Computed values

Crystal, Space group, System, Method, Remark, Result, experiment
Fe3Co5, "Pmm2, no. 25", -0.8% biaxial strain in the (010) plane, PET-OMat-S (machine-learned potential), -, strain energy 3.244 meV atom⁻¹; mean in-plane stress σ∥ (positive = tensile) -6.844 GPa, -
Sb4Se3Te3, "C2/m, no. 12", at 1.5 GPa, MACE-MPA-0+D3(BJ) (machine-learned potential), -, volume per atom 28.1 Å^3/atom, -
PbRuN2, R3m, -, rev-vdW-DF2, -, formation energy from the elements 0.53 eV atom⁻¹, -
In3GaTe2Se2, -, sheet, hybrid DFT (HSE06), -, theoretical minimum direct energy gap 2.086 eV, -
PtNiGeSi, "Pmn21, no. 31", +2.4% biaxial strain in the (100) plane, DFT (PBE), -, volume per atom 14.9 Å^3/atom, -
Mg3H4O5, "P-3m1, no. 164", "+2% uniaxial strain along [1-100], other dimensions held", r2SCAN+rVV10, -, hole effective mass (harmonic mean over directions) 1.355 m_e, -
In5AlN4P2, "Cm, no. 8", +3.6% uniaxial strain along [100], PBE+D3(BJ), -, theoretical band-gap energy 0.00 eV, -
HfVTi2O8, "Cmmm, no. 65", -1.6% uniaxial strain along [100], DFT (PBEsol), -, maximum first-shell bond length around oxygen 2.057 Å; ⟨ε⊥⟩ 0.256 %, -
hcp Y, P63/mmc, -, DFT (PBE), without LO-TO splitting, highest phonon wavenumber at q = 0 (without LO–TO splitting) 153 1/cm, -
Rb3Ge3Br2ClI6, "Cm, no. 8", -0.75% biaxial strain in the (001) plane, DFT (PBE), -, hole effective mass (harmonic mean over directions) 0.054 m_e, -
iridium(IV) oxide (IrO2), "P42/mnm, no. 136", "-2.25% biaxial strain in the (001) plane, other dimensions held", LAK, -, N(E) within ~0.2 eV of EF 0.440 states/eV per atom, -
Hf3Co4Ni2Si6, F222, -, DFT (PBEsol), -, formation energy from the elements -0.82 eV atom⁻¹, -
Zn4GeSiO8, "P3m1, no. 156", -, mBJ, doubtful, hole effective mass (harmonic mean over directions) 1.657 m_e, -
In2AlSb3, "C2221, no. 20", on the lattice of Ga2AlSb3, DFT (r2SCAN), -, theoretical minimum direct energy gap 1.275 eV, -
bismuth orthoniobate (BiNbO4), "Cmmm, no. 65", -, DFT (PBEsol), -, me* 0.52 m_e, -
Ru3NiSi8, "R-3m, no. 166", -, LAK, -, N(E) within ~0.4 eV of EF 0.383 states/eV per atom, -
1T-titanium(IV) selenide, "P-3m1, no. 164", -1% biaxial strain in the (0001) plane, r2SCAN+D3(BJ), -, cell length a 3.500 Å; cell parameter along the c axis 6.072 Å; density ρ 5.306 g/cm³; avg. NN distance rNN 2.538 Å; minimum first-shell distance around Ti 2.538 Å; maximum first-shell bond length around titanium 2.538 Å, "unstrained TiSe2 (P-3m1): a = 3.54 Å; unstrained TiSe2 (hexagonal, P-3m1): density = 5.26 g/cm³"
BaMnSb2, "I4/mmm, no. 139", at 2 GPa, PBE+U, -, total magnetic moment per atom 0.00 Bohr magnetons per atom, -
Y3Si6N11, "P4bm, no. 100", -1.5% biaxial strain in the (110) plane, DFT (PBEsol), -, me* 1.93 m_e, -
HfSi3C2Ge2, "P3m1, no. 156", -, DFT (PBE), -, volume per atom 15.0 Å^3/atom, -
InGaS2, I222, -, DFT (PBE), doubtful: the gap is so narrow that the bands may be inverted, hole effective mass (harmonic mean over directions) 0.544 m_e, -
AgTlI2, I4/mcm, -, DFT (PBEsol), -, cell length a 8.206 Å; cell parameter along the c axis 7.574 Å; density ρ 7.372 g/cm³; avg. NN distance rNN 3.009 Å; minimum first-shell distance around I 2.826 Å; maximum first-shell bond length around iodine 2.826 Å, "a = 8.35, c = 7.66 Å (300 K, X-ray diffraction)"
Mn3TlTe3, "P63/m, no. 176", -, hybrid DFT (HSE06), -, theoretical band-gap energy 0.00 eV, -
MnCo2TiO6, "R3, no. 146", -, DFT (PBEsol), -, formation energy from the elements -1.81 eV atom⁻¹, -